At the HSE level, Sc2Fe3Ir (R-3m) (remark: doubtful) shows a bulk modulus of 132 GPa. According to GGA-PBEsol, Ba2GaNbO6 (Fm-3m) has an average volume per atom of 13 Å³/atom. At the WC level, GdIr2Ga2 (I4/mmm) (+2% uniaxial strain along [001]) shows a calculated band gap of 0.0 eV. At the OFR2 level, Ca2MgH6 (P-3m1) shows a harmonic mean of the directional hole effective masses of 0.414 m₀. At the MS2 level, TiGe (P4/mmm) (remark: doubtful) shows an average electron speed at the Fermi level of 4.081 10⁵ m/s. According to HSE, Na3In3SeS5 (P31m) (at 2 GPa) has an average volume per atom of 21 Å³/atom. According to RPA@r2SCAN, ordered Hf0.5Ti0.5SnC2 (P3m1) has an E_form of 0.2 eV atom⁻¹. According to HSE, ordered Ga0.5Al0.5Sb (P3m1) ([0001] axis strained uniaxially by +2%) has an a of 4.326 Å, a lattice constant c of 7.289 Å, a D_calc of 4.781 g/cm3, a nearest-neighbor distance averaged over all atoms of 2.668 Å, a minimum distance from Al to its nearest neighbors of 2.669 Å and a maximum first-shell Al–neighbour separation r_max of 2.716 Å. At the r²SCAN level, Na2CdBr4 (Cmmm) shows a static dielectric constant of 6. At the GGA-PBEsol level, Sc3As2 (R-3m) shows a DOS near E_F (about ±0.2 eV) of 0.831 states/eV per atom. At the HISS+SOC level, MgCu2SiTe3Se (Cm) shows a speed of sound (shear waves, polycrystal) of 2.177 km s⁻¹ and an elastic Debye temperature θ_D of 243.6 K. According to r²SCAN, SnHf4O9 (C2) (remark: without LO-TO splitting) has a highest optical phonon frequency at Γ of 855 1/cm. According to GGA-PBEsol, MnZnP2O7 (C2) has an E_form of -2.0 eV atom⁻¹. At the r²SCAN level, PdNi2 (Fmmm) shows an a of 3.744 Å, a unit cell dimension b of 3.738 Å, a lattice constant c of 10.40 Å, a D_calc of 10.22 g/cm3, a nearest-neighbor distance averaged over all atoms of 2.479 Å and a mean Pd–neighbor distance (12 nearest neighbors) of 2.632 Å. According to optB88-vdW, NbVRuC (P-3m1) has a calculated band gap of 0.0 eV. According to GGA-PBEsol, TiIrCu (Cmcm) (P = 5 GPa) has an average volume per atom of 13 Å³/atom. At the r2SCAN+D3(BJ) level, Lu2S3 (C2/c) shows an average volume per atom of 23 Å³/atom. At the GGA-PBEsol level, ordered Lu2In0.5Ga0.5N3 (P2/m) shows an E_form of -1.2 eV atom⁻¹. At the GGA-PBEsol level, Ru2CuAl9 (P-3m1) shows an average volume per atom of 14 Å³/atom. According to LDA, ordered Mg0.5Zn0.5Se0.5Te0.5 (Cc) has an E_form of -0.8 eV atom⁻¹. At the GGA-PBEsol level, Nb4VMo (P-3m1) shows a lowest optical-branch frequency at the BZ center (negative for an imaginary mode) of 143.7 1/cm, an ab-plane electron-phonon resistivity at 300 K of 21.52 μΩ-cm, a ρ_c (phonon-limited, 300 K) of 20.61 μΩ-cm, a λ_ep of 0.898 and an electron mean free path λ (300 K) of 3.118 nm. At the PET-OMAD-S (machine-learned potential) level, Al5N4P (Imm2) shows an E_form of -1.2 eV atom⁻¹. At the MACE-MPA-0 (machine-learned potential) level, Mg3Y6CuNi2 (Cmmm) shows a Voigt–Reuss–Hill shear modulus of 24.61 GPa, an E_Hill of 63.60 GPa, a max. Γ phonon freq. (computed cell) of 204.3 1/cm, a mixing energy relative to MgY2Cu and MgY2Ni in the P4/mmm structure of -0.968 meV/atom, a Poisson's ratio (Hill) of 0.292 and a v_L (polycrystal) of 4.276 km s⁻¹. At the GGA-PBEsol level, V2AlC (R-3m) shows a lowest optical-branch frequency at the BZ center (negative for an imaginary mode) of 177.0 1/cm, an ab-plane electron-phonon resistivity at 300 K of 31.34 μΩ-cm, a ρ_c (phonon-limited, 300 K) of 33.98 μΩ-cm, a λ_ep of 0.435 and an electron mean free path λ (300 K) of 3.991 nm. As measured, V2AlC (211 MAX phase, P63/mmc) has a resistivity of 25 μΩ cm (300 K). As measured, V2AlC (P63/mmc) has a resistivity of 25 μΩ cm (300 K). According to DD-RSH-CAM, HgCN2 (P2_1/c) ([001] axis strained uniaxially by -1.2%) has a calculated lowest direct bandgap of 4.179 eV. According to r2SCAN+rVV10, SnAs4Se7 (P-3m1) has an average volume per atom of 24 Å³/atom. According to r²SCAN, Sc2AsPO6 (R3m) has an a of 5.704 Å, a lattice constant c of 15.30 Å, a D_calc of 3.371 g/cm3 and a nearest-neighbor distance averaged over all atoms of 1.785 Å. According to rMS-RPBEl, Ti5MoCo4 (P4/mmm) ((110) plane strained biaxially by -0.75%) has a DOS near E_F (about ±0.2 eV) of 0.978 states/eV per atom. According to r²SCAN, VFeCoGa (F-43m) (-1.6% biaxial strain in the (001) plane) has a D_calc of 8.504 g/cm3, a nearest-neighbor distance averaged over all atoms of 2.463 Å, a minimum distance from Ga to its nearest neighbors of 2.463 Å, a maximum first-shell Ga–neighbour separation r_max of 2.463 Å and an ε_⊥ (normal to the (001) plane) of 2.226 %. At the HSE level, HfNb2Ru3 (P4/mmm) shows an average volume per atom of 16 Å³/atom. At the GGA-PBEsol level, TaCr2N (Cmmm) shows an average volume per atom of 11 Å³/atom. According to MS-PBEl, Pb3PtS7Te (R3m) has an electron effective mass m* of 0.82 m₀.